Computed values

When CdTe (uniaxial strain ε = +1.6% along [001]) is calculated with HSE06, the calculated lowest direct band-gap energy E_dir is 1.422 eV. When unstrained CdTe (cubic, F-43m) is measured, the band gap is 1.45 eV.
When ordered Sc₀.₅In₀.₅N in No. 123 is calculated with rSCAN, the calculated bandgap energy is 1.03 eV.
When Zn2Ga3AlO8 in R-3m (+0.75% biaxial strain in the (0001) plane) is calculated with PBEsol, the E_strain is 1.250 meV/atom and the half-trace of the in-plane stress tensor (compression negative) is 2.880 GPa.
When Rh is calculated with GFN1-xTB (tight binding), the Hill-averaged shear modulus GH is 83.51 GPa, the polycrystalline Young's modulus (Hill) is 218.9 GPa, the c11 is 295.7 GPa, the c12 is 140.9 GPa, the c44 is 87.86 GPa and the Poisson's ratio (Hill) is 0.310. In experiments on Rh (Fm-3m), the shear modulus is 147 GPa (fcc, 298 K, annealed), the Young's modulus is 380 GPa (fcc), the C11 is 412.6 GPa (single crystal, 300 K), the C12 is 194 GPa (single crystal), the C44 is 184 GPa (single crystal) and the Poisson's ratio is 0.26 (fcc).
When NbNiAl₂ in No. 119 is calculated with PBEsol, the heat of formation is -0.27 eV atom⁻¹.
When ordered ZrGe₀.₅Si₀.₅O₄ in No. 44 is calculated with PBE, the cell volume per atom is 11.0 Å³ per atom.
When Ge₅Si₉ in No. 5 (biaxially strained by -0.8% in the (001) plane) is calculated with PBE, the maximum distance from Si to its first-shell neighbors is 2.424 angstrom and the (001) out-of-plane strain is 0.469 %.
We ran r²SCAN+D3(BJ) on In₂SSe₂ in No. 164 (ε_biax = +2% in the (0001) plane, all other strains zero) and found that its calculated bandgap energy is 0.54 eV.